Task: estimate the r²SCAN+U result for NaCo5O6 [P1].
Answer: formation energy per atom -1.28 eV atom⁻¹

Q: What does r2SCAN meta-GGA give for K$_{2}$Cu$_{3}$O$_{6}$ [C2/m, no. 12]?
A: The formation energy per atom is -0.93 eV atom⁻¹.

Q: What does r²SCAN+U+rVV10 give for Rb$_{2}$CuMnCl$_{6}$ [C2/m, no. 12]?
A: The formation energy per atom is -1.65 eV atom⁻¹.

Task: estimate the r²SCAN+U result for Li2Mn2O5 [C2].
Answer: formation energy per atom -2.03 eV atom⁻¹

Task: estimate the r²SCAN+U result for Ag$_{2}$MoO$_{3}$(SeO$_{3}$) [P6$_{3}$, no. 173].
Answer: formation energy per atom -1.06 eV atom⁻¹

Q: What does r²SCAN+rVV10 give for ScSiTe$_{3}$ [R$\bar{3}$, no. 148]?
A: The formation energy per atom is -0.80 eV atom⁻¹.

Task: estimate the r2SCAN meta-GGA result for MgB$_{4}$C$_{2}$N$_{2}$ [Pmc2$_{1}$, no. 26].
Answer: formation energy per atom -0.68 eV atom⁻¹

Task: estimate the r2SCAN meta-GGA result for KIn(SO$_{4}$)$_{2}$ [R$\bar{3}$, no. 148].
Answer: formation energy per atom -1.76 eV atom⁻¹

Task: estimate the r2SCAN meta-GGA result for Os$_{3}$Ir$_{2}$Cu [P$\bar{6}$m2, no. 187].
Answer: formation energy per atom 0.03 eV atom⁻¹

Q: What does r²SCAN+U give for Ac2AlTiO6 [Cmmm]?
A: The formation energy per atom is -3.61 eV atom⁻¹.

Q: What does DFT (PBE) give for alpha-Bi$_{2}$Se$_{3}$?
A: The formation energy per atom is -0.39 eV atom⁻¹.
Experiment gives Bi2Se3 (R-3m) a formation enthalpy of -0.294 eV/atom (298 K, free-energy function of solid estimated, Knudsen effusion).

Task: estimate the r2SCAN meta-GGA result for NiIn3 [P42/mnm].
Answer: formation energy per atom -0.10 eV atom⁻¹

Q: What does r2SCAN meta-GGA give for YHf$_{2}$CuGa$_{2}$ [Cmcm, no. 63]?
A: The formation energy per atom is -0.45 eV atom⁻¹.

Q: What does r2SCAN meta-GGA give for LiMnO$_{2}$ [Cm, no. 8]?
A: The formation energy per atom is -2.18 eV atom⁻¹.
Experimentally, LiMnO2 (Pmmn) has a formation enthalpy of -839.4 kJ/mol (powder, 300 K).

Task: estimate the r²SCAN+rVV10 result for Ba$_{3}$Sr$_{2}$Cl$_{9}$ [P$\bar{4}$, no. 81] (NM calculation).
Answer: formation energy per atom -2.83 eV atom⁻¹

Q: What does r2SCAN meta-GGA give for PbFCl-type YOCl?
A: The formation energy per atom is -3.42 eV atom⁻¹.
As measured, it has a formation enthalpy of -1005 kJ/mol (powder, 298 K, solution calorimetry in 4 N HCl).

Task: estimate the r²SCAN+U result for LiCoPdF$_{6}$ [R3, no. 146].
Answer: formation energy per atom -2.13 eV atom⁻¹

Task: estimate the r²SCAN+rVV10 result for PbMn$_{2}$O$_{3}$(CO$_{3}$) [P1, no. 1].
Answer: formation energy per atom -1.78 eV atom⁻¹

Q: What does HSEsol give for KMgInSb2 [P2/m]?
A: The formation energy per atom is -0.49 eV atom⁻¹.

Task: estimate the r²SCAN+U result for FeGeO$_{3}$(OH) [P2$_{1}$, no. 4].
Answer: formation energy per atom -1.60 eV atom⁻¹

Task: estimate the r2SCAN meta-GGA result for LiMn2CuAs2 [P-4m2].
Answer: formation energy per atom -0.46 eV atom⁻¹

Task: estimate the r²SCAN+rVV10 result for Cs2KMgCl5 [Pmm2].
Answer: formation energy per atom -2.30 eV atom⁻¹

Task: estimate the r²SCAN+U result for Tl$_{2}$MnI$_{4}$ [Cmmm, no. 65].
Answer: formation energy per atom -0.77 eV atom⁻¹

Task: estimate the DFT (PBE) result for Cs2KBiF6 [Fm-3m].
Answer: formation energy per atom -2.66 eV atom⁻¹